According to r2SCAN, a neutral O vacancy in Ba4Ir2O9 [P321] (O-rich) has a formation energy of 2.7 eV.

At the HSE06 level, Cu2HgSiTe3S [No. 8] shows a calculated band gap of 0.8 eV.

At the the study of a defect (r2SCAN, against HSE06's band edges) level, interstitial Al in SnSi2O6 [C2/c] shows a defect's formation energy in mid-gap, under the growth that favours it of 2.08 eV and an interstitial's formation energy in mid-gap, from its element of -2.01 eV.

According to G0W0 from r2SCAN, ordered Mg0.5Cd0.5O [No. 166] has a calculated excess of the least direct gap over the band gap by G0W0, before the exciton of 0.54 eV.

According to optB88-vdW, Cr5Se8 [No. 12] has a formation energy of -0.5 eV per atom.

In the lab, SiC (F-43m) shows a volume of 10.35 Å³/atom (diffraction). According to r2SCAN+rVV10, 3C-SiC [F-43m] has a volume of 10 Å³ per atom.

At the r2SCAN level, Ti16Sn3VO40 [P1] shows a shear modulus of 99 GPa and a Young's modulus of 252 GPa.

At the r2SCAN, against HSE06's band edges level, the point defect F_{i} in ordered Hf0.25Zr0.75O2 [No. 121] shows a defect's donor level, below the conduction-band bottom of 3.93 eV, a defect's acceptor level, above the valence-band top of 1.90 eV and a defect's deepest level, from the nearer band edge of 1.90 eV.

At the r2SCAN+rVV10 level, orthorhombic perovskite lanthanum gallium oxide shows a formation energy of -3.0 eV per atom.

At the HSE06 level, BaMg2O3 [No. 71] shows a complexity factor of the electrons in HSE06 of 1.1, an electron mass in HSE06, in the lightest direction of 0.36 mₑ, an electron mass in HSE06, in the heaviest direction of 0.92 mₑ, a least vertical distance from the electrons' band to the next, near its edge, in HSE06 of 2.16 eV, an assured complexity factor of the electrons in HSE06 of 1.1 and an assured density-of-states mass of the electrons in HSE06 of 0.58 mₑ.

According to r2SCAN, Sc4V23HgGe24 [No. 5] has a volume of 15 Å³ per atom.

In the lab, NbO2 (P42/mnm) shows a formation enthalpy of -797 kJ/mol (rutile type). According to r2SCAN, rutile NbO2 [P42/mnm] has a formation energy of -2.7 eV per atom.

In experiments on Cd0.75Zn0.25O (alloy, Fm-3m), the optical gap is 2.8 eV. According to HSE06, ordered Cd0.75Zn0.25O [No. 31] has a calculated least direct gap of 1.31 eV and a calculated band gap with spin-orbit coupling of 1.30 eV.

At the r2SCAN level, Co3Ge4 [No. 12] shows a largest atomic moment of 1.36 μB, a magnetisation of 0.00 T, a size of the spin polarisation at Fermi level of 0.00 % and a lead of parallel spins over the best other order of -31 meV per magnetic atom.

At the HSE06 level, Ag2HgSiTe4 [I-4] shows a calculated least direct gap of 1.17 eV and a calculated band gap with spin-orbit coupling of 0.90 eV.

At the the RPA on parting layers (on PBEsol's orbitals, with r2SCAN+rVV10's spacing and relaxation) level, BaBi2O4 [No. 12] shows an exfoliation energy by the RPA of 15.6 meV/Å².

At the r2SCAN+D4 level, Li2TeCl6 [P-31m] shows a formation energy of -1.4 eV per atom.

According to r2SCAN, La12Ni6Cd [No. 204] has a shear modulus of 14 GPa and a Young's modulus of 37 GPa.

According to QSGW with the vertex, SrCu2GeS4 [No. 121] has a least direct gap by QSGW with the vertex of 2.20 eV.

At the r2SCAN level, the KLi2Cu3As2 (0001) surface [No. 166] shows an adsorption energy of H by r2SCAN of 0.78 eV, an adsorption energy of O by r2SCAN of 0.62 eV and an adsorption energy of H less that of O by r2SCAN of 0.16 eV.

At the the study of doping limits (r2SCAN, against HSE06's band edges) level, orthorhombic calcium metastannate shows a n-type doping limit below the conduction-band bottom of -0.321 eV and a p-type doping limit above the valence-band top of 1.48 eV.

According to r2SCAN, CaCuGe [No. 187] has a shear modulus of 31 GPa and a Young's modulus of 80 GPa.

At the derived from HSE06, and from the study of self-trapping (r2SCAN+rVV10, with the carrier's self-interaction removed), with any spin-orbit correction level, Mg5CdS6 [P31m] shows a calculated band gap, with any spin-orbit shift, less the depth of the self-trapped hole's level of 2.62 eV.

At the r2SCAN+rVV10 level, TlCr3S5 [No. 12] shows a net magnetic moment of 0.0 μB per atom.

According to HSE06, Mg3In2S6 [C2/m] has a calculated least direct gap of 2.60 eV and a calculated band gap with spin-orbit coupling of 2.23 eV.

According to r2SCAN, the neutral point defect V_{Se} in K3AsSe4 [No. 62] (in the selenium-rich limit) has a formation energy of 0.7 eV.

When ZrO2 (P42/nmc) is measured, the linear thermal expansion coefficient is 10 10⁻⁶/K (tetragonal, ceramic, yttria-stabilised (Y-TZP)). At the r2SCAN level, ZrO2 [P42/nmc] shows a mean linear thermal expansion at 300 K in the full quasi-harmonic approximation by r2SCAN of 11.5 10⁻⁶/K and a share of the positive part of the expansion at 300 K that modes with a negative Grüneisen parameter cancel, by r2SCAN of 0.00 %.

At the r2SCAN level, a dilute Mg solute in Ti3AlC4 [Pm-3m] shows a heat of solution of Mg of 1.25 eV, a heat of solution of Mg at saturation of 1.43 eV and a change of volume by one atom of Mg of 3.5 Å³.

According to r2SCAN, Cu3O2(BO3) [No. 14] has a calculated least direct gap of 0.24 eV.

At the r2SCAN level, the Li2AgIn2 (0001) surface [No. 166] shows a surface energy of 0.5 J/m².

At the r2SCAN+rVV10 level, langasite-type Ba3Zn3(TeO6)(PO4)2 shows a formation energy of -2.5 eV per atom.

At the r2SCANh level, Au8Sc7NbS16 [No. 12] shows a largest atomic moment of 1.12 μB and a magnetisation of 0.00 T.